GaVO3 (P-1) / r²SCAN+U / B_0 176 GPa
PbGeSe₂ (No. 160), (112̄0) surface plane / r²SCAN+rVV10 / surface formation energy 0.40 J/m^2
Li₄Bi₃ (No. 47) / r²SCAN, from the optical spectrum / Drude plasma energy ħω_p 6.05 eV
Sn4Si2Se3S5 (P1) / r²SCAN+rVV10 / B_0 24 GPa
Hf2Nb5Te2 (I4/mmm) / r²SCAN+rVV10 / E_f -0.32 eV/atom
Mn₄FeAl₅Si₅ (No. 107), double counting: fixed, bands: r2scan, kelvin: 600 / r²SCAN+DMFT at 600 K with a fixed double counting, paramagnetic, with an assumed rate for phonons (remark: sensitive to the assumed scattering) / thermopower S (DMFT, PM phase, 600 K) -116 μV/K
Li₂Ag₄PbBr₈ (No. 12) / r²SCAN+rVV10 / total magnetic moment per atom 0.00 Bohr magnetons per atom
C15b CaMgNi₄ / DFT-r2SCAN / avg. imaginary dielectric constant from band-to-band transitions (800–2500 nm) 48.6 / mean absorption cross section per unit volume of a small sphere in water at wavelengths from 700 to 1350 nm 4.4 μm² per μm³ / mean absorption cross section per unit volume of a small sphere in water at wavelengths from 400 to 700 nm 23.9 μm² per μm³
CrCoGa₂ (No. 14) / DFT-r2SCAN / volume 13.9 Å³/atom
Fe3O2F4 (P42/mnm) / r²SCAN+U / B_0 142 GPa
CoNi (R-3m) / DFT-r2SCAN / site magnetic moment (max.) 1.96 Bohr magnetons / magnetic polarization J 1.39 T / magnitude of the spin polarisation of the Fermi-level density of states 73 % / energy advantage of parallel spin alignment over the best alternative arrangement 94.5 meV per magnetic atom [lab value: Co0.5Ni0.5 (alloy, fcc, Fm-3m): saturation moment per atom = 1.173 μB (298 K); CoNi (alloy, Fm-3m): ordered moment = 1.8 μB (for Co, neutron diffuse scattering)]
ScInSnSe₄ (No. 160) / vdW-DF3-opt2 / crystallographic density D_x 5.54 g/cm³ / energy relative to competing phases 45 meV per atom